crystal; space group; system; functional; remark; electron effective mass m* [mₑ]; experiment
Rb2AgSbO4; P21/m; lattice fixed to that of Rb2AgAsO4; DFT-PBEsol; -; 0.36; -
CaCdC2O6; R-3; under biaxial strain of +0.5% in the (10-10) plane; DFT-PBEsol; -; 0.85; -
vacancy-ordered double perovskite potassium hexabromostannate(IV); Fm-3m; lattice fixed to that of K2SeBr6; GLLB-SC; -; 0.34; -
SiO2; P6222; -; DFT-PBEsol; -; 0.52; SiO2 (amorphous): electron mass = 0.5 m_e (film, tunnelling effective mass, thermally grown thin oxide, Fowler-Nordheim tunnelling)
Ca3BN3; P4/mmm; -; DFT (LDA); -; 0.36; -
BaMoS4; I41/a; -3% axial strain along [001] at fixed cross-section; TPSS; -; 1.24; -
MgCdHgSe3; P3m1; -; mBJ; -; 0.15; -
Sn2ZrS5Se; P3m1; lattice fixed to that of Sn2PtS5Se; GLLB-SC; -; 0.62; -
LiInSe2; Pna21; -; PBEsol+D3; -; 0.21; -
WMo3O12; Pm; under biaxial strain of -0.75% in the (001) plane; rev-vdW-DF2; -; 0.80; -
Pb5SSe4; Immm; +2.4% uniaxial deformation along [001]; DFT-PBE; -; 0.14; -
AlB3N3P; Imm2; under 1.5 GPa pressure; GFN1-xTB (tight binding); -; 0.87; -
BaSrTiZrO6; Pmmm; -; DFT-PBEsol; -; 0.59; -
Al2AsSb; R3m; -; TPSS; doubtful; 0.12; -
Na2PtC2; P-3m1; -; DFT-PBEsol; doubtful: the gap is so narrow that the bands may be inverted; 0.14; -
InGaP2; R3m; under biaxial strain of +1% in the (0001) plane; DFT-PBE; -; 0.06; InGaP2 (alloy, F-43m): electron mass = 0.092 m_e (film, optically detected cyclotron resonance)
Hf2SnGeO8; P2; -; DFT-PBEsol; -; 0.49; -
YNbO4 (yttrium orthoniobate); P21/c; -; DFT-PBEsol; doubtful; 0.66; -
Sc2TiSiO7; Cm; +0.5% uniaxial strain along [100]; DFT-PBEsol; doubtful; 3.17; -
Ba3ZrPbSnO9; Amm2; -; DFT-PBE; -; 0.25; -
w-boron nitride; -; under biaxial strain of -0.8% in the (11-20) plane; GFN1-xTB (tight binding); -; 0.98; -
BeSc3PS4; P-43m; -; DFT-PBE; -; 1.27; -
SnGeSiN4; Pm; -; DFT-PBE; -; 0.26; -
cubic SrTiO3; Pm-3m; -; LAK; -; 0.65; electron mass = 1.8 mₑ (roughly, a density-of-states mass, at light doping, below 9 K, from the electronic specific heat, on Nb-doped single crystals)